Simulation summary

L10 NiPt, spins antiparallel between neighbouring (001) planes / DFT (PBE) / net magnetization 0.00 μ_B/atom; vs experiment: Ni0.5Pt0.5 (alloy, Fm-3m): saturation moment per atom = 0.22 μB (average moment per atom)
Rb2VOF4 [Cmcm] / DFT (r2SCAN) / net magnetization 0.12 μ_B/atom
VSeTe, two-dimensional structure, biaxially strained in plane by -0.5% / AM05 / net magnetization 0.33 μ_B/atom
YRu3SnSi [P-6m2], +2.4% biaxial strain in the (0001) plane / DFT (PBE) / net magnetization 0.08 μ_B/atom
Bi2FeAlO6 [C2/m] / AM05 (remark: doubtful) / net magnetization 0.25 μ_B/atom
LaGd3S6 [P3m1, no. 156] / RPBE+U / net magnetization 2.10 μ_B/atom
Fe8Co7Pd [P4/mmm, no. 123] / DFT (PBE) / net magnetization 2.17 μ_B/atom
CsMg2V3O10 [P4/mmm] / PBE+U / net magnetization 0.00 μ_B/atom
CsRbMnHgF6 [P4/nmm] / LDA+U / net magnetization 0.30 μ_B/atom
ReSTe [P-6m2, no. 187], at 4 GPa / DFT (LDA) / net magnetization 0.00 μ_B/atom
V2Se3Te, two-dimensional structure, at the lattice parameters of Mo2Se3Te / hybrid DFT (HSE06) / net magnetization 0.33 μ_B/atom
CoAgAl2 [P4/mmm, no. 123], (001) biaxial strain, ε = -3% / WC / net magnetization 0.10 μ_B/atom
CoZnO2 [Cm, no. 8], (001)-plane biaxial strain: -3%, cell clamped out of plane / BLYP / net magnetization 0.75 μ_B/atom
stannite copper manganese tin sulfide [I-42m, no. 121], (100) biaxial strain, ε = +0.75% / WC / net magnetization 0.62 μ_B/atom; vs experiment: unstrained Cu2MnSnS4 (I-42m): saturation moment per atom = 0.5875 μB (in a saturating field, 1.4 K, vibrating-sample magnetometry)
TiV3O6 [R3, no. 146] / HSEsol / net magnetization 0.10 μ_B/atom
bcc Fe [Im-3m], +3% biaxial strain in the (111) plane / DFT (PBEsol) / net magnetization 2.20 μ_B/atom; vs experiment: unstrained Fe (Im-3m): saturation moment per atom = 2.218 μB